{"compound": "cubic strontium difluoride", "space_group": "Fm-3m", "system": "single point on the r2SCAN geometry", "method": "HSE", "remark": "on the structure from r²SCAN, of the electrons alone, at long wavelengths", "refractive index": 1.45, "birefringence": 0.000, "measured": "refractive index 1.459 (at 300 nm)"}
{"compound": "alunite (KAl3S2O14H6)", "method": "PBE0", "energy of formation [eV per atom]": -1.93, "measured": "formation enthalpy -5169.7 kJ/mol, or -2.0608 eV/atom (298.15 K)"}
{"compound": "cadmium monoantimonide", "space_group": "Pbca", "method": "revPBE", "volume [Å³ per atom]": 31.2, "measured": "volume 28.46 Å³/atom (diffraction)"}
{"compound": "rhombohedral BFO", "space_group": "R3c", "method": "r²SCAN", "lattice constant a [Å]": 5.578, "lattice constant c [Å]": 13.867, "measured": "a = 5.58, c = 13.874 Å (rhombohedral R3c, powder, XRD Rietveld)"}
{"compound": "wurtzite InN", "space_group": "P63mc", "method": "r²SCAN+D3", "isotropic shear modulus [GPa]": 56.3, "isotropic Young's modulus [GPa]": 149, "isotropic Poisson's ratio": 0.326, "elastic constant C11 [GPa]": 226, "elastic constant C12 [GPa]": 114, "elastic constant C13 [GPa]": 95.1, "measured": "C12 104 GPa (298 K); InN (P63mc): C11 225 GPa (film, grazing-incidence inelastic x-ray scattering), C13 108 GPa (film, grazing-incidence inelastic x-ray scattering)"}
{"compound": "willemite-type zinc orthogermanate", "method": "r²SCAN+rVV10", "lattice constant a [Å]": 14.199, "lattice constant c [Å]": 9.493, "measured": "a = 14.27, c = 9.581 Å (diffraction)"}
{"compound": "post-perovskite PtCaO3", "method": "vdW-DF2", "isotropic shear modulus [GPa]": 64.2, "isotropic Young's modulus [GPa]": 166, "isotropic Poisson's ratio": 0.295, "elastic constant C11 [GPa]": 292, "elastic constant C12 [GPa]": 78.5, "elastic constant C13 [GPa]": 51.3}
{"compound": "lithium nitrate", "space_group": "R-3c", "method": "BEEF-vdW", "energy of formation [eV per atom]": -0.95, "measured": "formation enthalpy -481.58 kJ/mol (298 K)"}
{"compound": "D8₈ Mn5Si3", "method": "SCAN", "spin moment of Mn [μB]": 3.21, "measured": "ordered moment 2.3 μB (for Mn, the largest of the sites' moments)"}
{"compound": "Cu3N", "space_group": "Pm-3m", "system": "on the r2SCAN structure", "method": "CAM-B3LYP", "calculated least direct gap [eV]": 4.26, "measured": "Cu3N (Pm-3m): smallest direct gap 1.79 eV (direct Tauc gap, N-rich film sputtered in pure N2 at 3.5 Pa, surface oxidised, transmission)"}
{"compound": "perovskite barium zirconium trisulfide", "method": "vdW-DF-cx", "lattice constant a [Å]": 7.078, "lattice constant b [Å]": 9.942, "lattice constant c [Å]": 6.948, "measured": "a = 7.06, b = 9.981, c = 7.025 Å (on the paper's own axes)"}
{"compound": "gold monoiodide", "space_group": "P42/ncm", "method": "PET-MAD (a learned potential that was trained on r²SCAN), at its own relaxed structure and not DFT's", "energy of formation [eV per atom]": -0.08, "measured": "formation enthalpy 0.2 kcal/mol, or 0.0043 eV/atom (298 K)"}
{"compound": "gillespite I (FeBaSi4O10)", "method": "BLYP", "bulk modulus [GPa]": 78, "measured": "bulk modulus 62 GPa (gillespite I (tetragonal), single crystal, isothermal, static compression)"}
{"compound": "double perovskite Cs2NaFeCl6", "space_group": "Fm-3m", "method": "PBE0", "energy of formation [eV per atom]": -1.75}
{"compound": "NdN", "space_group": "Fm-3m", "method": "B3LYP", "volume [Å³ per atom]": 17.6, "measured": "volume 17.08 Å³/atom (diffraction)"}
{"compound": "terbium manganite", "space_group": "Pnma", "method": "revPBE+D3", "volume [Å³ per atom]": 11.4, "measured": "volume 11.49 Å³/atom (diffraction)"}